Calculated properties

[PET-OMat-S (machine-learned potential)] Mg1 Pb2 S5 Sn2 in R3m, No. 160: average volume per atom = 24 Å3/atom
[r2SCAN+SOC] Ir2 Mo1 Ti3 in Cmmm, No. 65: average volume per atom = 15 Å3/atom
[r2SCAN meta-GGA] Pb2SSe in I41/amd: average volume per atom = 28 Å3/atom
[r2SCAN meta-GGA] GaAl2P2N in Imm2: average volume per atom = 17 Å3/atom
[HSE06 hybrid DFT] AlB2-type ZrB2, +0.5% (10-10) biaxial strain: average volume per atom = 10 Å3/atom; vs observed: unstrained ZrB2 (P6/mmm): volume 10.18 Å³/atom (diffraction)
[PET-MAD-S 1.6 (machine-learned potential)] Cu1 Ge1 P2 in I-42d, No. 122: average volume per atom = 19 Å3/atom
[PET-OMAD-S (machine-learned potential)] HfO2 in P42/nmc, -2.4% biaxial strain in the (001) plane: average volume per atom = 10 Å3/atom; vs observed: unstrained HfO2 (P21/c): volume 11.53 Å³/atom (diffraction)
[GGA-PBEsol] Fe2 Mn1 Rh1 in I4/mmm, No. 139 (remark: doubtful: the run may have ended in a false, metastable or unconverged electronic or spin state): average volume per atom = 11 Å3/atom
[DFT-LDA] cinnabar-type HgSe, +3% (11-20) biaxial strain: average volume per atom = 25 Å3/atom; vs observed: unstrained HgSe (F-43m): volume 27.98 Å³/atom (diffraction)
[r2SCAN meta-GGA] Ca1 Ge3 Mg4 in P4/mmm, No. 123: average volume per atom = 22 Å3/atom
[GGA-PBEsol] ScGaAl2N4 in Cmmm, +1.5% uniaxial strain along [100]: average volume per atom = 9 Å3/atom
[r2SCAN meta-GGA] Al2 As2 Ga1 Sb1 in Cm, No. 8: average volume per atom = 25 Å3/atom
[HSE06 hybrid DFT] B4 Mo1 V1 in Immm, No. 71: average volume per atom = 8 Å3/atom
[r2SCAN+D3(BJ)] TeSe2 in C2/m: average volume per atom = 28 Å3/atom
[PBEsol+D3(BJ)] orthorhombic SiS2 in Ibam, -1.5% uniaxial strain along [010] (remark: doubtful: it relaxed to a cell whose proportions differ from the given one's by over 8%): average volume per atom = 22 Å3/atom; vs observed: unstrained SiS2 (Ibam): volume 24.65 Å³/atom (diffraction)
[GGA-PBEsol] Fe1 Lu2 O6 Zn1 in R-3, No. 148: average volume per atom = 11 Å3/atom
[r2SCAN+rVV10] Mn3 Pb1 in P6_3/mmc, No. 194: average volume per atom = 18 Å3/atom
[GGA-PBEsol] Al4 As1 Ga1 Sb4 in Imm2, No. 44: average volume per atom = 28 Å3/atom
[HSE06 hybrid DFT] Ti3InN in Pm-3m, +1.5% uniaxial strain along [001]: average volume per atom = 14 Å3/atom
[HSE06 hybrid DFT] Ga1 In3 P1 Sb3 in Amm2, No. 38: average volume per atom = 31 Å3/atom
[r2SCAN meta-GGA] Cd3Se2Te in P3m1, -1.5% biaxial strain in the (0001) plane: average volume per atom = 30 Å3/atom
[HSE12s] Mg1 Pt2 Sr1 Zr1 in I-4m2, No. 119: average volume per atom = 23 Å3/atom
[GGA-PBEsol] Al1 Ga1 N1 P1 in P3m1, No. 156, pressure: 1.5 GPa: average volume per atom = 15 Å3/atom
[r2SCAN-L] Sc6Se5S in P-62m: average volume per atom = 20 Å3/atom
[GGA-PBEsol] C1 Ge1 Si6 in P3m1, No. 156: average volume per atom = 18 Å3/atom
[SevenNet-0 (machine-learned potential)] Rh2 V1 in Cmcm, No. 63: average volume per atom = 14 Å3/atom
[PET-MAD-S 1.6 (machine-learned potential)] La2 N2 Zn1 in I4/mmm, No. 139: average volume per atom = 18 Å3/atom
[rSCAN] Cs2 S1 in Fm-3m, No. 225: average volume per atom = 45 Å3/atom; vs observed: Cs2 S1 (Pnma): volume 39.93 Å³/atom (diffraction)
[GGA-PBEsol] Al2 In1 N6 Sc3 in Pmmm, No. 47: average volume per atom = 11 Å3/atom
[MS-B86bl] Au1 Hf1 Sc2 in P4/mmm, No. 123: average volume per atom = 21 Å3/atom
[r2SCAN meta-GGA] O3 Sc1 Y1 in Imma, No. 74: average volume per atom = 13 Å3/atom
[TM] Al5 As1 In1 Sb5 in P3m1, No. 156, -1.5% (11-20) biaxial strain: average volume per atom = 28 Å3/atom